Sb4Se3Te3 (space group P-1), (110) surface, 10.5 Å film
functional: DFT (PBEsol)
mean nearest-neighbor separation: 2.791 Å
min. internuclear distance: 2.623 Å

monoclinic TaVO<sub>5</sub> (space group No. 11)
functional: DFT (PBEsol)
length of lattice vector a: 3.896 Å
cell parameter along the b axis: 3.717 Å
c-axis lattice parameter: 12.38 Å
volumetric mass density: 5.778 g/cc
mean nearest-neighbor separation: 1.803 Å
angle β between the conventional lattice vectors a and c: 90.06 °

orthorhombic SnSi<sub>2</sub>Ge<sub>3</sub> (space group No. 31), (100) facet, 8.2 Å layer with hydrogen surface passivation
functional: SevenNet-l3i5 (machine-learned potential)
surface formation energy with respect to the bulk and H<sub>2</sub> molecules: 0.413 J m-2

modderite (cobalt arsenide)
functional: DFT (PBE)
calculated VBM–CBM gap: 0.0 eV
experiment: band gap 0 eV (a metal, no gap)

In3Al2As4Sb (space group Cm), (010) surface, 6.4 Å film
functional: DFT (PBE)
remark: doubtful: it includes the strain energy of another functional's geometry
surface formation energy: 0.5 J m-2

CdAl2S4 (space group I41/amd), In substituting for Cd, 1 in 4
functional: PET-OMat-S (machine-learned potential)
substitution energy E<sub>sub</sub>: 0.8 eV

corundum-type gallium oxide, (0001) facet, 4.5 Å thick
functional: DFT (PBEsol)
calculated smallest direct gap: 2.503 eV
experiment: bulk Ga2O3 (α (corundum), R-3c): smallest direct gap 5.3 eV

rhombohedral GaAlP<sub>2</sub> (space group No. 160), neutral Ga<sub>i</sub>, 28-site supercell, all Δμ = 0 relative to the elemental phases
functional: PBE+D3(BJ)
remark: doubtful: it includes the strain energy of another functional's geometry
formation energy E<sub>f</sub>: 3.2 eV

rhombohedral NiO (nickel oxide) (space group No. 166), Bi<sub>Ni</sub>, doped at 1 in 14, biaxially strained by -3% in the (0001) plane
functional: PBEsol0
remark: doubtful: the moment doesn't fit the electron count, so bands are partly filled on this k-mesh
calculated largest E<sub>g</sub> near the Fermi energy: 3.080 eV
calculated HOMO-LUMO gap: 0.000 eV
net spin magnetization integrated over the cell: 2.5 μB
largest single-site spin moment (m<sub>max</sub>): 1.636 μB
experiment: undoped NiO (R-3m): band gap 3.86 eV (powder, diffuse reflectance)

Ni<sub>2</sub>GeSi, (100)-oriented film, about 9 Å thick, with vanadium in place of the outermost germanium
functional: DFT (PBE)
WF: 4.2 eV

B1 magnesium selenide, (110) facet, 9.7 Å thick
functional: vdW-DF
valence band maximum below the vacuum level: 4.8 eV

monoclinic SnSi<sub>2</sub>O<sub>6</sub> (space group No. 5), Ga<sub>Sn</sub>, sublattice concentration 1/4
functional: MACE-MPA-0 (machine-learned potential)
substitution energy E<sub>sub</sub>: 0.4 eV

monoclinic BiSbTe<sub>4</sub> (space group No. 12), (010) facet, 6.9 Å thick
functional: PET-OMAD-S (machine-learned potential)
surface formation energy: 0.3 J m-2

trigonal Mo<sub>2</sub>S<sub>2</sub>SeTe (space group No. 156), Sb<sub>Se</sub>, sublattice concentration 1/4
functional: PBE+D2
remark: doubtful: it includes the strain energy of another functional's geometry
substitution energy E<sub>sub</sub>: 1.6 eV

monoclinic GaAlGeO<sub>5</sub> (space group No. 7)
functional: DFT (PBE)
calculated largest E<sub>g</sub> near the Fermi energy: 2.886 eV
calculated HOMO-LUMO gap: 2.886 eV

Ti (space group Fm-3m), neutral Ti interstitial, 27-atom cell, from the pure elements
functional: PET-OMAD-S (machine-learned potential)
formation energy E<sub>f</sub>: 2.8 eV

tetragonal WGeSi (space group No. 107)
functional: DFT (PBEsol)
remark: without LO-TO splitting
highest phonon wavenumber at q = 0 (without LO–TO splitting): 375 1/cm

monoclinic VTiSi<sub>4</sub> (space group No. 12)
functional: DFT (PBEsol)
DOS within ~0.4 eV of E<sub>F</sub>: 0.450 states/eV per atom

epsilon-Fe2N-type ditungsten carbide
functional: DFT (PBEsol)
DOS within ~0.4 eV of E<sub>F</sub>: 0.553 states/eV per atom

titanium dioxide-II, Ga<sub>Ti</sub>, 6.25% Ga doping
functional: PBEsol+U
calculated largest E<sub>g</sub> near the Fermi energy: 2.858 eV
calculated HOMO-LUMO gap: 0.000 eV
experiment: TiO2 (Pbcn): band gap 3.18 eV (powder, nanostructure, valence-loss EELS and UV-VIS diffuse reflectance)

BiSbSeTe2 (space group Cm)
functional: PET-MAD-S 1.6 (machine-learned potential)
K<sub>0</sub>: 22 GPa

monoclinic PdAg<sub>2</sub> (space group No. 12), (100) facet, 8.5 Å thick
functional: DFT (PBEsol)
remark: doubtful
DOS within ~0.2 eV of E<sub>F</sub>: 0.304 states/eV per atom

rhombohedral Sb<sub>2</sub>S<sub>3</sub> (antimony trisulfide) (space group No. 166), nanosheet, layer count 3
functional: r2SCAN+D3(BJ)
valence band maximum below the vacuum level: 5.6 eV

HfZr5N6 (space group P2/m), O substituting for N (site 2 of 4), 1 in 12
functional: DFT (PBEsol)
DOS within ~0.4 eV of E<sub>F</sub>: 0.323 states/eV per atom